The (11-20) surface plane of alpha-GeTe (10.6 Å film) was studied in HSEsol, where its CBM depth below vacuum equals 4.27 eV. In experiments on GeTe (R3m), the electron affinity is 4.2 eV (2e+20 carriers per cm³, from Al-Al2O3-GeTe junction, tunnelling).

Within WC, a 2D slab of Ga6Se3Te2S (remark: doubtful) is found to have a CBM depth below vacuum of 3.43 eV.

Within PBEsol, the (11-20) surface plane of ordered Cd0.5Mg0.5Te [P3m1, trigonal] (9.3 Å film) is found to have a CBM depth below vacuum of 3.76 eV.

I substituting for Cl in a sheet of ZrNCl (1 in 8) was studied in PBEsol (remark: doubtful), where its CBM depth below vacuum equals 4.58 eV.

The (0 0 1) surface plane of MgSiO3 [C2/m, monoclinic] (16.7 Å film) was studied in r²SCAN, where its CBM depth below vacuum equals 2.81 eV.

The (110) surface of BeTe [F-43m] (13.9 Å film) was studied in PBE, where its CBM depth below vacuum equals 3.71 eV.

The (11-20) surface plane of Al2AsBi [P3m1, trigonal] (6.4 Å film) was studied in PBE, where its CBM depth below vacuum equals 4.26 eV.

Within PBEsol, the (11-20) surface plane of SnSi2Ge3 [P3m1, trigonal] (6.1 Å film, hydrogen-capped) is found to have a CBM depth below vacuum of 3.28 eV.

The (1 1 0) surface plane of Ge-IV (5.0 Å film, hydrogen-capped) was studied in PBE, where its CBM depth below vacuum equals 3.57 eV.

Within PBEsol, a neutral vacancy on the sulfur sublattice (site 1 of 6) in a sheet of As2S3 (20-atom cell) is found to have a CBM depth below vacuum of 3.61 eV.

A 2D slab of GeSb2STe3 [R3m, rhombohedral] (2 layers) was studied in HSE06 (remark: doubtful), where its CBM depth below vacuum equals 4.71 eV.

Within r²SCAN, the (110) surface of zinc-blende InP [F-43m] (12.5 Å film) is found to have a CBM depth below vacuum of 3.93 eV. Experimentally, it has an electron affinity of 4.4 eV ((110) face, derived from the photoelectric threshold).

Within rSCAN, a sheet of Cu2WS2Se2 [P2] (1 layer) is found to have a CBM depth below vacuum of 4.08 eV.

The (11-20) surface plane of ordered Cd0.5Zn0.5S [P3m1, trigonal] (5.9 Å film) was studied in PBEsol, where its CBM depth below vacuum equals 3.83 eV.

A 2D slab of BiSbSeTe2 [P2/m, monoclinic] (2 layers) was studied in rev-vdW-DF2, where its CBM depth below vacuum equals 4.72 eV.

Within vdW-DF-C09, a sheet of HfNCl [R-3m] (1 layer) is found to have a CBM depth below vacuum of 4.52 eV.

The (11-20) surface plane of Pb4SnSe5 [R-3m, rhombohedral] (4.3 Å film) was studied in PBE, where its CBM depth below vacuum equals 3.34 eV.

Within PBE0@PBE, a 2D slab of ordered Al0.25In0.75Se [P1, triclinic] (1 layer) (remark: doubtful) is found to have a CBM depth below vacuum of 3.12 eV.

The (1 0 0) surface plane of ZrO2 [Pca21, orthorhombic] (5.3 Å film) was studied in PBEsol, where its CBM depth below vacuum equals 3.61 eV. When ZrO2 (phase not stated) is measured, the electron affinity is 2.5 eV.

Within LAK, the (0 1 0) surface plane of beta-NaFeO2-type MgSiN2 (16.2 Å film) is found to have a CBM depth below vacuum of 2.21 eV.

A sheet of beta-PbO [Pbcm] (4 layers) was studied in HSEsol, where its CBM depth below vacuum equals 2.41 eV.

The (11-20) surface plane of AlBN2 [P3m1, trigonal] (4.3 Å film) was studied in HSE06, where its CBM depth below vacuum equals 2.63 eV.

Within r2SCAN+D3(BJ), the (1 1 0) surface plane of Mg2Si [Fm-3m, cubic] (11.2 Å film) is found to have a CBM depth below vacuum of 3.48 eV.

A sheet of Ga2TeSe [P-3m1] (2 layers) was studied in MS2, where its CBM depth below vacuum equals 3.80 eV.